According to r²SCAN, NaLuF4 (P3, trigonal) has a shear elastic modulus of 48.3 GPa and a Young's modulus of 123 GPa.

According to r²SCAN+rVV10, K2Ca(CO3)2 (R-3m) has a magnetization M of 0.00 μB per atom.

At the evGW0 from r²SCAN level, MgBe3O4 (Pmn21) shows a minimum vertical QP gap in eigenvalue-only self-consistent GW with fixed W (evGW0) of 9.64 eV.

According to r²SCAN, Fe13Ge3 (Pm-3m, cubic) has a magnetization M of 2.09 μB per atom.

According to r²SCAN+U, NaMnF5 (P21, monoclinic) (remark: the magnetic order is undecided) has a magnetization M of 0.43 μB per atom.

At the r²SCAN level, SrMo2O7 (Cmme) shows a magnetization M of 0.00 μB per atom.

At the r²SCAN+U level, Cs2AgNiF6 (Pmma, orthorhombic) shows a site magnetic moment (max.) of 1.73 μ_B, a μ_0M_s of 0.00 T, an abs((N_↑ − N_↓)/(N_↑ + N_↓)) at E_F of 0.0 % and an energy advantage of parallel spin alignment over the best alternative arrangement of -49 meV per magnetic atom.

According to HSEsol, ordered CdBr0.75Cl1.25 (R3m, rhombohedral) has a ΔE_f of -1.16 eV/atom.

At the r²SCAN+rVV10 level, K2AgCuO4 (Cmmm, orthorhombic) shows a bulk elastic modulus of 63 GPa.

According to r²SCAN, Tl2Cd2Te3 (C2/m, monoclinic) has a ΔE_f of -0.46 eV/atom.

According to r²SCAN+D4, PTeO4F (P4/n) has an interlayer sliding barrier of 5.76 meV Å⁻² and an energy barrier for interlayer sliding at the more resistant gap if two exist of 5.76 meV Å⁻².

At the r²SCAN0 level, Cd(BF4)2 (I4/m, tetragonal) shows a ΔE_f of -3.03 eV/atom.

According to HSE06, CaHfF6 (P-31c, trigonal) has a cell volume per atom of 18.2 A^3/atom.

At the optB86b-vdW level, LuBi2O4I (P4/mmm, tetragonal) shows a cell volume per atom of 18.1 A^3/atom. When it is measured, the volume is 17.89 Å³/atom (diffraction).

According to r²SCAN+U, Ra2MnCl6 (P-3, trigonal) has a theoretical density of 4.87 g/cm^3.

At the r²SCAN+rVV10 level, K2Pt3O8 (R-3m, rhombohedral) (no spin) shows a ΔE_f of -0.92 eV/atom.

At the r²SCAN+rVV10 level, La2GeCl2 (R-3m, rhombohedral) shows a cell volume per atom of 30.6 A^3/atom.

At the HSE06 level, AgHgOBr (P21/c, monoclinic) shows a computed direct band gap of 2.19 eV.

At the PBE level, Ag2Te (Cmcm, orthorhombic) shows a theoretical density of 6.74 g/cm^3 and a cohesive energy of 2.52 eV/atom. As measured, Ag2Te (P21/c) has a cohesive energy of 2.82 eV per atom (heats of formation). As measured, Ag2Te (hessite, P21/c) has a density of 8.4 g/cm³ (calculated from X-ray cell).

At the HSE06 level, BaY2F8 (C2/m, monoclinic) shows a computed direct band gap of 9.58 eV.

According to HSE06, RbTaF6 (Fm-3m) has a computed direct band gap of 8.86 eV, a theoretical density of 2.96 g/cm^3 and a decomposition energy (negative if stable) of -69 meV per atom.

At the r²SCAN+U level, LiCrMo2O8 (P2) shows a ΔE_f of -2.07 eV/atom.

According to r²SCAN, AgMnInTe3 (Cm, monoclinic) has a theoretical density of 5.51 g/cm^3, a decomposition energy (negative if stable) of 11 meV per atom and a cohesive energy of 2.98 eV/atom.

At the r²SCAN level, Al2Si3O8F2 (Cm, monoclinic) shows a ΔE_f of -3.19 eV/atom.